r2SCAN predicts that CsCdSb [#186] (remark: doubtful: the gap is so narrow that the bands may be inverted) has an effective mass of electrons of 0.04 m0.

r2SCAN gives barium zincate [#152] ((10-10)-plane biaxial strain: -0.8%) an atomic volume of 16.7 A^3/atom. In the lab, unstrained BaZnO2 (P3121) shows a volume of 16.84 Å³/atom (diffraction).

r2SCAN predicts that PbTiGeO<sub>5</sub> [#15] (at 4 GPa) has a strong-absorption onset (α = 10 μm⁻¹) of 3.061 eV, a power reflection coefficient at 589 nm of 18.27 %, a refractive index at 589 nm of 2.493, an extinction coefficient k at 589 nm of 0.000, a refractive index at 193 nm of 2.131 and an extinction coefficient k at 193 nm of 1.131.

rVV10 gives C<sub>6</sub>H<sub>18</sub>F<sub>2</sub>N<sub>2</sub>Pd [#12] (remark: doubtful) an effective mass of electrons of 2.00 m0.

MACE-MPA-0 (machine-learned potential) gives Sc<sub>2</sub>TaNbO<sub>8</sub> [#30] ((001)-plane biaxial strain: -1.2%) an atomic volume of 11.7 A^3/atom.

M11-L gives Ti3Pt [Pm-3n] a calculated electronic band gap of 0.00 eV. When it is measured, the band gap is 0 eV (A15, a metal, no gap).

PBEsol predicts that MgBe<sub>3</sub>S<sub>3</sub>Se [#25] has a calculated electronic band gap of 2.59 eV.

r2SCAN+D3(BJ) gives bismuth disulfide [#12] (+0.8% strain applied along the [001] axis) a distance from bismuth to the furthest atom in its first coordination sphere of 3.422 Å and an average strain perpendicular to the loading direction of -0.110 %.

GW (G₀W₀@HSE06) predicts that CsYHgSe<sub>3</sub> [#63] (+1.5% strain applied along the [010] axis) has a calculated minimum direct band gap of 2.761 eV. Measurements on unstrained CsYHgSe3 (orthorhombic, Cmcm) find a band gap of 2.54 eV (single crystal, (001) face, measured on (001) crystal face).

PBEsol predicts that Rb<sub>2</sub>CdGeTe<sub>4</sub> [#121] has a reciprocal of the direction-averaged inverse hole effective mass of 0.722 m0.

LDA predicts that NiAs-type titanium monotelluride has a density of states N(E) averaged over approximately E<sub>F</sub> ± 0.2 eV of 0.825 states/eV per atom and a mean Fermi speed of 2.047 10⁵ m/s.

LDA gives TiW<sub>6</sub>Al [#166] a density of states N(E) averaged over approximately E<sub>F</sub> ± 0.2 eV of 0.732 states/eV per atom.

r2SCAN+D4 predicts that CGa4I6O [R3m] (at 1 GPa) has a calculated electronic band gap of 1.73 eV.

PET-OMAD-S (machine-learned potential) predicts that Au<sub>2</sub>In<sub>2</sub>Bi [#164] has an E<sub>form</sub> of -0.13 eV atom⁻¹.

BEEF-vdW predicts that Ti<sub>7</sub>Ni<sub>6</sub> [#166] ((0001)-plane biaxial strain: -0.75%) has a calculated electronic band gap of 0.00 eV.

HSE06 predicts that RbGaTe<sub>2</sub> [#40] has an atomic volume of 45.5 A^3/atom.